First-principles data

Q: What does PBEsol give for Y3ScGeBiS2 (space group Pm)?
A: The E_f is -1.4 eV/atom.

Task: estimate the PBEsol result for CdZnCs4Sb2H2 (space group Pm) (-0.5% uniaxial strain along [001]) (remark: doubtful).
Answer: directionally averaged hole effective mass (harmonic mean) 0.392 mₑ

Q: What does PET-OMat-S (machine-learned potential) give for SnCu6Ge (space group P4/mmm) (remark: without LO-TO splitting)?
A: The highest optical phonon frequency at Γ is 200 cm⁻¹.

In the lab, C2H5NO2 (P31) at ambient pressure shows an optical gap of 4.86 eV (UV-vis transmission).
Task: estimate the mBEEF result for C2H5NO2 (space group P31) (at 4 GPa).
Answer: theoretical minimum direct band gap 5.566 eV

Task: estimate the vdW-DF2 result for SNF (space group P-421c).
Answer: atomic volume 14 Å3/atom

Task: estimate the LDA result for PtGe4 (space group P3121) (remark: doubtful: it includes the strain energy of another functional's geometry).
Answer: E_f -0.1 eV/atom

Q: What does WC give for TiHfN2O (space group I4mm)?
A: The theoretical band gap is 1.0 eV.

As measured, Cu2USi2 (I4/mmm) has a band gap of 0 eV (a metal, no gap).
Task: estimate the PBEsol result for Cu2USi2 (space group P4/nmm).
Answer: theoretical band gap 0.0 eV

Q: What does HSE06 give for NbZrSi2P2 (space group P4mm) (remark: doubtful: it includes the strain energy of another functional's geometry)?
A: The E_f is -0.8 eV/atom.

Task: estimate the HSE06 result for Ag3Ir4 (space group I4/mmm).
Answer: electronic density of states near the Fermi level (within about 0.2 eV) 0.427 states/eV per atom

Q: What does rVV10 give for C4H5BrClN3 (space group P-1) (+1.5% biaxial strain in the (001) plane) (remark: doubtful)?
A: The directionally averaged hole effective mass (harmonic mean) is 1.804 mₑ.

Task: estimate the r2SCAN result for CdZnNi6 (space group P-6m2).
Answer: atomic volume 12 Å3/atom